{"compound": "HfZr3N4", "space_group": "Cmmm, orthorhombic", "method": "SevenNet-0 (machine-learned potential)", "cell volume per atom [Å3/atom]": 12.2}
{"compound": "H2NiO2", "space_group": "P-3m1", "method": "rev-vdW-DF2", "unit cell dimension a [Å]": 3.143, "lattice constant c [Å]": 4.445, "density [g/cc]": 4.049, "average nearest-neighbour interatomic distance [Å]": 1.198, "shortest Ni–X distance (X in the first shell) [Å]": 2.071, "d_max from Ni to its first coordination shell [Å]": 2.071, "expt.": "a = 3.117 Å (brucite type), density 3.948 g/cm³ (β)"}
{"compound": "MgO", "space_group": "Fm-3m", "system": "-1.5% uniaxial strain along [110]", "method": "rigid-ion Morse (force field)", "strain-induced change in total energy [meV/atom]": 1.769, "uniaxial stress (+ tensile, − compressive) [GPa]": -4.006}
{"compound": "TiC", "space_group": "P63/mmc", "system": "+2% biaxial strain in the (10-10) plane", "method": "PBEsol", "cell volume per atom [Å3/atom]": 12.0, "expt.": "unstrained TiC (Fm-3m): volume 10.13 Å³/atom (diffraction)"}
{"compound": "Co3PdB2", "space_group": "Fmm2", "system": "spins alternating (100) planes", "method": "PBEsol", "magnetization M [μ_B/atom]": 0.00}
{"compound": "HfSnNO", "space_group": "R3m, rhombohedral", "method": "MACE-MPA-0 (machine-learned potential)", "remark": "without LO-TO splitting", "highest Γ-point phonon frequency [cm^-1]": 463}
{"compound": "Eu3AlP3", "space_group": "Cmce, orthorhombic", "method": "PBE+U", "largest local magnetic moment (spin contribution) [Bohr magnetons]": 6.730}
{"compound": "MgAg6Cl8", "space_group": "Fm-3m, cubic", "method": "PET-OMAD-S (machine-learned potential)", "wavenumber of the lowest-lying optical phonon at the Brillouin zone centre (negative if imaginary) [cm^-1]": 28.24}
{"compound": "ZrTaSiGe", "space_group": "Pmm2, orthorhombic", "system": "(010) plane strained biaxially by -0.5%", "method": "PBEsol", "unit cell dimension a [Å]": 3.706, "unit cell dimension b [Å]": 7.678, "lattice constant c [Å]": 4.749, "density [g/cc]": 9.165, "average nearest-neighbour interatomic distance [Å]": 2.651, "shortest Zr–X distance (X in the first shell) [Å]": 2.709}
{"compound": "Ti2V4O9", "space_group": "P-3c1, trigonal", "method": "r²SCAN", "magnetization M [μ_B/atom]": 0.00}
{"compound": "ScInN2", "space_group": "P4/mmm", "method": "rev-vdW-DF2", "total energy with respect to the Amm2-ordered phase [meV/atom]": 19.30}
{"compound": "simple cubic barium bismuthate", "method": "vdW-DF2", "formation energy from the elements [eV per atom]": -2.05}
{"compound": "Co3NiSi8", "space_group": "C2/m, monoclinic", "system": "(100) plane strained biaxially by -1.5%", "method": "PBEsol", "d_max from Co to its first coordination shell [Å]": 2.319, "out-of-plane strain normal to (100) [%]": 1.259}
{"compound": "TaNb2W3C5", "space_group": "Cm, monoclinic", "system": "(010) plane strained biaxially by +2%", "method": "PBEsol", "electronic DOS in a window of about ±0.4 eV centered on the Fermi energy [states/eV per atom]": 0.404, "strain-induced change in total energy [meV/atom]": 14.49, "mean in-plane stress (negative in compression) [GPa]": 10.39}
{"compound": "Ga2ScN3", "space_group": "P6_3mc, hexagonal", "method": "PET-OMat-S (machine-learned potential)", "Voigt–Reuss–Hill shear modulus [GPa]": 70.01, "Hill Young's modulus EH [GPa]": 181.6, "C11 [GPa]": 263.7, "C12 [GPa]": 99.71, "C13 [GPa]": 85.11, "C33 [GPa]": 273.4}
{"compound": "CdHgTe2", "space_group": "R3m, rhombohedral", "system": "[0001] axis strained uniaxially by +4.5%", "method": "PET-OMat-S (machine-learned potential)", "strain-induced change in total energy [meV/atom]": 11.06, "uniaxial stress (+ tensile, − compressive) [GPa]": 2.172}
{"compound": "rubidium chloride", "space_group": "Fm-3m, cubic", "system": "constrained to the CsCl lattice", "method": "PBE0", "calculated VBM–CBM gap [eV]": 6.47, "expt.": "unstrained RbCl (NaCl type, Fm-3m): band gap 8.2 eV"}
{"compound": "Sc5AlN6", "space_group": "R3, rhombohedral", "method": "mBJ", "electron band mass [m_0]": 0.64}
{"compound": "BiAlO3", "space_group": "R3m", "method": "revPBE", "cell volume per atom [Å3/atom]": 11.9}
{"compound": "Mg3Cd3Cu2O8", "space_group": "Pmm2, orthorhombic", "method": "SevenNet-l3i5 (machine-learned potential)", "Voigt–Reuss–Hill shear modulus [GPa]": 41.77, "Hill Young's modulus EH [GPa]": 113.2, "VRH Poisson's ratio": 0.355, "longitudinal wave velocity of the polycrystalline aggregate [km s⁻¹]": 5.523, "vt (polycrystal) [km s⁻¹]": 2.616, "ΘD (elastic) [K]": 390.4}
{"compound": "In2Al2PSb3", "space_group": "R3m, rhombohedral", "method": "PBEsol", "remark": "doubtful: it includes the strain energy of another functional's geometry", "formation energy from the elements [eV per atom]": -0.10}
{"compound": "rutile-type nickel(II) fluoride", "method": "revPBE", "magnetization M [μ_B/atom]": 0.00}
{"compound": "wurtzite CdS", "space_group": "P63mc", "system": "+2.25% shear strain between [11-20] and [0001]", "method": "MACE-MPA-0+D3(BJ) (machine-learned potential)", "strain-induced change in total energy [meV/atom]": 0.404, "τ_shear [GPa]": 0.229}
{"compound": "MgCr4O8", "space_group": "F-43m, cubic", "method": "LDA", "remark": "doubtful", "electronic DOS in a window of about ±0.4 eV centered on the Fermi energy [states/eV per atom]": 0.508, "spin polarisation near the Fermi level [%]": 99.73}
{"compound": "SbB3O6", "space_group": "C2", "method": "PBEsol", "remark": "doubtful", "hole effective mass (harmonic mean over directions) [m_0]": 2.459}
{"compound": "In3AlP2As2", "space_group": "Pm, monoclinic", "method": "HSE06", "calculated minimum direct energy gap [eV]": 1.251}
{"compound": "GaScN2", "space_group": "P3m1, trigonal", "method": "PBE", "remark": "without LO-TO splitting", "highest Γ-point phonon frequency [cm^-1]": 601}
{"compound": "MgPbSSe", "space_group": "R3m, rhombohedral", "method": "PET-OMAD-S (machine-learned potential)", "compression modulus [GPa]": 59}
{"compound": "In2PAs", "space_group": "Cm", "method": "PBEsol", "cell volume per atom [Å3/atom]": 26.8}
{"compound": "SrPbF4", "space_group": "P4/nmm", "method": "r2SCAN+D3(BJ)", "remark": "doubtful", "hole effective mass (harmonic mean over directions) [m_0]": 2.841}
{"compound": "GdErV2O8", "space_group": "I-4m2, tetragonal", "method": "PBE", "unit cell dimension a [Å]": 7.227, "lattice constant c [Å]": 6.330, "density [g/cc]": 5.568, "average nearest-neighbour interatomic distance [Å]": 1.823, "shortest O–X distance (X in the first shell) [Å]": 1.718, "d_max from O to its first coordination shell [Å]": 1.722}
{"compound": "Cs2Ge2Br3I3", "space_group": "Cm, monoclinic", "system": "under biaxial strain of -3.6% in the (001) plane, other dimensions fixed", "method": "PET-OMat-S (machine-learned potential)", "strain-induced change in total energy [meV/atom]": 9.362, "mean in-plane stress (negative in compression) [GPa]": -1.078}